Simulation summary

Formula, Symmetry, System, Method, Remark, Result, measured
BaAl2SnO6, P4/mmm, at 4 GPa, r2SCAN meta-GGA, -, density of electronic states g(E) within roughly 0.2 eV on either side of the Fermi level 0.105 states/eV per atom, -
orthorhombic Co2Ni2Cu3, "Imm2, no. 44", at 8 GPa, DFT (PBEsol), -, density of electronic states g(E) within roughly 0.2 eV on either side of the Fermi level 1.031 states/eV per atom; degree of spin polarisation around E_F -66.37 %; maximum local spin moment 1.621 μ_B, -
ScPt2Cd, P4/mmm, at 5 GPa, DFT (PBEsol), -, density of electronic states g(E) within roughly 0.2 eV on either side of the Fermi level 0.271 states/eV per atom; Fermi-surface average of v_F 7.804 10⁵ m/s, -
tetragonal RaCr2Bi2, "I4/mmm, no. 139", +1% biaxial strain in the (110) plane, r2SCAN meta-GGA, -, density of electronic states g(E) within roughly 0.2 eV on either side of the Fermi level 0.501 states/eV per atom; maximum local spin moment 3.986 μ_B; energy difference ΔE with respect to the unstrained lattice 1.005 meV per atom; average of the two in-plane principal stresses (tension taken as positive) 0.554 GPa, -
hexagonal Sc2NbB6, "P6/mmm, no. 191", -, WC, -, density of electronic states g(E) within roughly 0.2 eV on either side of the Fermi level 0.187 states/eV per atom, -
orthorhombic Hf2Ir3Ni3, "Pmmm, no. 47", +0.75% biaxial strain in the (010) plane, DFT (PBEsol), -, density of electronic states g(E) within roughly 0.2 eV on either side of the Fermi level 0.853 states/eV per atom; energy difference ΔE with respect to the unstrained lattice 1.763 meV per atom; average of the two in-plane principal stresses (tension taken as positive) 2.648 GPa, -
tetragonal Y2NiAl4Ge2, "I4/mmm, no. 139", -1.2% biaxial strain in the (110) plane, r2SCAN meta-GGA, doubtful, density of electronic states g(E) within roughly 0.2 eV on either side of the Fermi level 0.331 states/eV per atom, -
TiSTe, P3m1, -, DFT-LDA, -, density of electronic states g(E) within roughly 0.2 eV on either side of the Fermi level 0.461 states/eV per atom, -
CaYPt2Ga, Imm2, -, DFT-LDA, -, density of electronic states g(E) within roughly 0.2 eV on either side of the Fermi level 0.657 states/eV per atom, -
Zr2AlO, P63/mmc, -, HISS, -, density of electronic states g(E) within roughly 0.2 eV on either side of the Fermi level 0.384 states/eV per atom, -
Mg2LaRh, Cmcm, -, optB86b-vdW, -, density of electronic states g(E) within roughly 0.2 eV on either side of the Fermi level 0.638 states/eV per atom, -
V2CrRuN4, P3m1, "-3.6% uniaxial strain along [1-100], other dimensions held", DFT (PBEsol), -, density of electronic states g(E) within roughly 0.2 eV on either side of the Fermi level 0.565 states/eV per atom; energy difference ΔE with respect to the unstrained lattice 22.54 meV per atom; tension-positive uniaxial stress -24.21 GPa, -
cubic W, "Pm-3n, no. 223", -, DFT (PBEsol), doubtful, density of electronic states g(E) within roughly 0.2 eV on either side of the Fermi level 0.360 states/eV per atom, -
tetragonal Sb2S2Te, "I4/mmm, no. 139", -, DFT (PBEsol), -, density of electronic states g(E) within roughly 0.2 eV on either side of the Fermi level 0.247 states/eV per atom, -
tetragonal PdCdIn4, "P4/mmm, no. 123", -, DFT (PBEsol), -, density of electronic states g(E) within roughly 0.2 eV on either side of the Fermi level 0.353 states/eV per atom, -
hexagonal Co4PdCu, "P-6, no. 174", -, optB88-vdW, -, density of electronic states g(E) within roughly 0.2 eV on either side of the Fermi level 0.956 states/eV per atom; degree of spin polarisation around E_F -71.66 %; maximum local spin moment 1.678 μ_B, -
tetragonal Pb2SnZn2Se5, "I4mm, no. 107", -, DFT (PBEsol), -, density of electronic states g(E) within roughly 0.2 eV on either side of the Fermi level 0.158 states/eV per atom, -
bcc Ta, -, +3.38% shear strain between [001] and [110], r2SCAN meta-GGA, -, density of electronic states g(E) within roughly 0.2 eV on either side of the Fermi level 1.300 states/eV per atom; Fermi-surface average of v_F 6.028 10⁵ m/s; energy difference ΔE with respect to the unstrained lattice 4.210 meV per atom; shear stress τ 2.315 GPa, -
rhombohedral Mg2In3, "R-3m, no. 166", -4.5% biaxial strain in the (11-20) plane, WC, -, density of electronic states g(E) within roughly 0.2 eV on either side of the Fermi level 0.356 states/eV per atom, -
tetragonal RhNiCu3Al5, "P4mm, no. 99", "+2% biaxial strain in the (100) plane, other dimensions held", r2SCAN meta-GGA, -, density of electronic states g(E) within roughly 0.2 eV on either side of the Fermi level 0.305 states/eV per atom; energy difference ΔE with respect to the unstrained lattice 10.12 meV per atom; average of the two in-plane principal stresses (tension taken as positive) 5.945 GPa, -
RuCu3Al3, R3m, +2% uniaxial strain along [11-20], HISS, -, density of electronic states g(E) within roughly 0.2 eV on either side of the Fermi level 0.333 states/eV per atom; energy difference ΔE with respect to the unstrained lattice 2.117 meV per atom; tension-positive uniaxial stress 1.844 GPa, -
Mo3Al, Fm-3m, on the lattice of Fe3Al, vdW-DF-cx, -, density of electronic states g(E) within roughly 0.2 eV on either side of the Fermi level 0.519 states/eV per atom; Fermi-surface average of v_F 6.357 10⁵ m/s, -
tetragonal Ca3Ag2Ga, "P4/mmm, no. 123", -, rev-vdW-DF2, -, density of electronic states g(E) within roughly 0.2 eV on either side of the Fermi level 0.612 states/eV per atom, -
tetragonal IrPtNi2Al4, "I4mm, no. 107", -, HSE12s+SOC, -, density of electronic states g(E) within roughly 0.2 eV on either side of the Fermi level 0.303 states/eV per atom, -
W3Al, P4/mmm, -, DFT-LDA, -, density of electronic states g(E) within roughly 0.2 eV on either side of the Fermi level 0.781 states/eV per atom, -
SrPdCuGe2, I-4m2, -, r2SCAN meta-GGA, -, density of electronic states g(E) within roughly 0.2 eV on either side of the Fermi level 0.450 states/eV per atom, -
orthorhombic RbAg3I6, "Cmmm, no. 65", at 3 GPa, DFT (PBEsol), -, density of electronic states g(E) within roughly 0.2 eV on either side of the Fermi level 0.485 states/eV per atom, -
Hf2VS2Se4, P-3m1, +0.8% uniaxial strain along [0001], rVV10, -, density of electronic states g(E) within roughly 0.2 eV on either side of the Fermi level 0.255 states/eV per atom; degree of spin polarisation around E_F 77.68 %; maximum local spin moment 1.252 μ_B; energy difference ΔE with respect to the unstrained lattice 0.150 meV per atom; tension-positive uniaxial stress 0.293 GPa, -
trigonal Hf2C, "P-3m1, no. 164", -, r2SCAN meta-GGA, -, density of electronic states g(E) within roughly 0.2 eV on either side of the Fermi level 0.616 states/eV per atom; Fermi-surface average of v_F 3.648 10⁵ m/s, -
tetragonal In2AgSb, "P4/mmm, no. 123", -, DFT (PBEsol), -, density of electronic states g(E) within roughly 0.2 eV on either side of the Fermi level 0.441 states/eV per atom; Fermi-surface average of v_F 9.778 10⁵ m/s, -
hexagonal Zr3Co2Cu3, "P-62m, no. 189", -1.5% uniaxial strain along [0001], DFT-LDA, -, density of electronic states g(E) within roughly 0.2 eV on either side of the Fermi level 0.872 states/eV per atom, -
rhombohedral CoPt, "R-3m, no. 166", at 10 GPa, DFT (PBEsol), -, density of electronic states g(E) within roughly 0.2 eV on either side of the Fermi level 0.993 states/eV per atom; Fermi-surface average of v_F 4.150 10⁵ m/s; degree of spin polarisation around E_F -62.06 %; maximum local spin moment 1.804 μ_B, "CoPt (P4/mmm) at ambient pressure: ordered moment = 1.7 μB (powder, for Co, neutron diffraction)"